Computed values

HfSe₄Zr (space group C2/m) by PBE+D3(BJ) -> volume 24 Å³ per atom
In₂STe (space group Ima2), at 1 GPa by DFT (PBEsol) -> theoretical band gap 0.0 eV
AgCuK₄P₂ (space group C2/m), +1.5% biaxial (100) strain at constant perpendicular cell length by SevenNet-l3i5 (machine-learned potential) -> energy relative to the unstrained cell 1.628 meV/atom, mean in-plane stress, positive in tension 0.594 GPa
AgAu₂Sn (space group C2/m), at 0.5 GPa by PW91 -> density of states within about 0.2 eV of the Fermi level 0.272 states/eV per atom, mean Fermi velocity 10.47 10⁵ m/s
fluorite silicon(IV) oxide by DFT (LDA) -> volume 8 Å³ per atom [expt.: SiO2 (P3221): volume = 12.55 Å³/atom (diffraction)]
BInN₂ (space group R32), at 12 GPa by rev-vdW-DF2 -> lattice constant a 5.060 Å, lattice constant c 17.96 Å, density 5.768 g/cm³, mean distance to the nearest neighbour 1.609 Å, shortest distance from N to its first shell of neighbours 1.403 Å, longest distance from N to its first shell of neighbours 1.528 Å
zinc-blende GeSi by hybrid DFT (HSE06) -> theoretical smallest direct gap 2.624 eV
CuNaNb₂O₆ (space group R3) by DFT (PBEsol) -> density 5.401 g/cm³, mean distance to the nearest neighbour 1.959 Å, lattice constant a 5.307 Å, lattice constant c 13.93 Å, mean distance from the Cu site to its 6 nearest neighbours 2.393 Å
CsF₂Tl (space group P4/mmm) by DFT (PBEsol) (remark: without LO-TO splitting) -> highest zone-center phonon frequency 191 cm⁻¹
NiWZr (space group Imma), non-spin-polarized by DFT (PBEsol) (remark: doubtful: it includes the strain energy of another functional's geometry) -> energy relative to the ferromagnetic start -0.48 meV per Ni atom
MoS₆Se₂W₃ (space group Imm2) by PBE+D3(BJ) -> formation energy -0.9 eV per atom
MoSTe (space group P3m1) by PBE+D3(BJ) -> density of states within about 0.4 eV of the Fermi level 0.114 states/eV per atom
CdMnS2 (space group P3m1) by DFT (PBE) (remark: not the ground state) -> largest spin moment on one atom 4.799 μB
Mg3CdZn4O8 (space group Pm) by HSE06@PBE -> theoretical band gap 2.9 eV
orthorhombic palladium monosilicide by DFT (PBE) -> volume 15 Å³ per atom [expt.: volume = 14.51 Å³/atom (diffraction)]
Al₁₀MoNi (space group P312), (0001)-plane biaxial strain: -0.5% by EAM (force field) -> volume 16 Å³ per atom
CaO₇Sr₂Ti₂ (space group I4mm) by PBE+U -> mean electron effective mass 0.69 electron masses
Ag₂GeO₂ (space group C2/c), uniaxial [001] strain of +1% by DFT (PBEsol) -> mean electron effective mass 0.82 electron masses
CoZnO2 (space group Cm), -1% biaxial strain in the (001) plane by BLYP (remark: doubtful) -> density of states within about 0.4 eV of the Fermi level 0.372 states/eV per atom, spin polarisation near the Fermi level -95.20 %
Fe₆Si₆Ti (space group P6/mmm) by PET-OMat-S (machine-learned potential) -> formation energy -0.5 eV per atom
B₂NP (space group P4̄m2), (001)-plane biaxial strain: -2.4% by DFT (r2SCAN) (remark: without LO-TO splitting) -> highest zone-center phonon frequency 951 cm⁻¹
dibismuth tritelluride (Bi₂Te₃), ultrathin sheet by MACE-MPA-0 (machine-learned potential) -> mean in-plane Young's modulus of the sheet 45.89 N/m
K4PtNiH4 (space group P4/mmm) by MACE-MPA-0+D3(BJ) (machine-learned potential) -> elastic constant C44 6.87 GPa
Hg₂SeTe (space group P3m1) by Stillinger-Weber (force field) -> shear modulus (Hill average) 16.06 GPa, Young's modulus (Hill average) 43.20 GPa, elastic constant C11 68.78 GPa, elastic constant C12 36.81 GPa, elastic constant C13 33.33 GPa, elastic constant C33 72.72 GPa
PbSeSnTe (space group P4/mmm), uniaxial [001] strain of -1.5% by DFT (r2SCAN) -> energy relative to the unstrained cell 2.954 meV/atom, uniaxial stress, positive in tension -2.035 GPa
cubic strontium titanium oxide, uniaxial [111] strain of +0.8% by DFT (PBEsol) -> lattice constant a 3.898 Å, density 5.143 g/cm³, mean distance to the nearest neighbour 2.109 Å, shortest distance from O to its first shell of neighbours 1.949 Å, longest distance from O to its first shell of neighbours 1.949 Å, mean transverse strain -0.194 % [expt.: unstrained SrTiO3 (Pm-3m): a = 3.904 Å (neutron powder diffraction), density = 5.1 g/cm³ (synthetic, specific gravity)]
Li₂MoO₄Ti (space group P6̄m2) by DFT (PBEsol) -> volume 9 Å³ per atom
indium monophosphide (InP), (001)-plane biaxial strain: -1.5% by SevenNet-0 (machine-learned potential) -> lowest optical phonon at the zone centre (negative if imaginary) 274.8 cm⁻¹
InGaAl2N4 (space group Pm) by DFT (PBEsol) -> hole mass (harmonic mean over directions) 0.542 m_e
wurtzite aluminium antimonide, (112̄0)-plane biaxial strain: +0.5% by DFT (PBEsol) (remark: doubtful) -> mean electronic relative permittivity 11.76 [expt.: unstrained AlSb (F-43m): electronic permittivity = 10.24 (300 K)]
TaC (space group P63/mmc) by revPBE (remark: doubtful) -> mean Fermi velocity 5.923 10⁵ m/s
potassium hexabromoselenate(IV) (K₂SeBr₆) (space group Fm3̄m) by PET-OMAD-S (machine-learned potential) -> shear modulus (Hill average) 6.88 GPa, Young's modulus (Hill average) 17.77 GPa, elastic constant C11 20.53 GPa, elastic constant C12 11.06 GPa, elastic constant C44 8.83 GPa, Poisson's ratio (Hill average) 0.292 [expt.: C11 = 23.2 GPa (Brillouin scattering / ultrasonics), C12 = 13.5 GPa (Brillouin scattering / ultrasonics), C44 = 9.3 GPa (Brillouin scattering / ultrasonics)]